Calculated properties

Within MS-B86bl, the (0 1 0) surface plane of Ga4N2PAs in Cm (8.8 Å thick film) is found to have an ionization potential of 4.81 eV.

Within rev-vdW-DF2, a 2D sheet of 4H-gallium selenide (3-layer) is found to have an ionization potential of 5.50 eV. In the lab, GaSe (P-6m2) shows an ionisation energy of 5.4 eV (ultraviolet photoemission in ultrahigh vacuum).

Within LDA+U, a 2D sheet of UNI in P4/nmm (1-layer-thick film) is found to have an ionization potential of 5.05 eV.

Within DFT-PBEsol, the (0 1 0) surface plane of BaCuSbSe3 in P21/m (4.1 Å thick film) is found to have an ionization potential of 4.39 eV.

Within HSE12, a sheet of Pb2Bi2S5 in P-3m1 (1 layer) is found to have an ionization potential of 6.64 eV.

Within hybrid DFT (HSE06), the (11-20) surface plane of KYO2 (potassium yttrium oxide) in P63/mmc (8.6 Å thick film) is found to have an ionization potential of 3.80 eV.

Within hybrid DFT (HSE06), the (1 0 0) surface plane of orthorhombic lanthanum disulfide (8.0 Å thick film) is found to have an ionization potential of 6.46 eV.

The (11-20) surface of YScCSe in P63mc (5.4 Å film) was studied in hybrid DFT (HSE06) (remark: doubtful: this k-mesh is coarse for a metal), where its ionization potential equals 4.09 eV.

A 2D sheet of chromium sulfide chloride in P3m1 (2-layer) was studied in HLE17 (remark: doubtful), where its ionization potential equals 8.07 eV.

Within DFT-PBEsol, the (10-10) surface plane of Cd3SSe2 in P63mc (11.0 Å thick film) is found to have an ionization potential of 5.69 eV.

The (11-20) surface plane of Ga5N2P2Sb in R3m (7.3 Å thick film) was studied in r2SCAN+SOC, where its ionization potential equals 4.62 eV.

The (0 1 0) surface plane of LiCdInSe3 (lithium cadmium indium selenide) in Cm (6.3 Å thick film) was studied in hybrid DFT (HSE06), where its ionization potential equals 6.33 eV.

The (10-10) surface plane of Li3LaAs2 (lithium lanthanum arsenide) in P-3m1 (11.2 Å thick film) was studied in r2SCAN+D3(BJ), where its ionization potential equals 4.02 eV.

Within DFT (r2SCAN), the (0 1 0) surface plane of Mg3SSe2 in Immm (10.7 Å thick film) is found to have an ionization potential of 5.44 eV.

A 2D sheet of ScSeCl in Pmmn (1-layer-thick film) was studied in EV93, where its ionization potential equals 5.84 eV.

The (10-10) surface plane of CsInBr3 (cesium indium bromide) in R-3 (7.0 Å thick film) was studied in DFT (LDA), where its ionization potential equals 4.94 eV.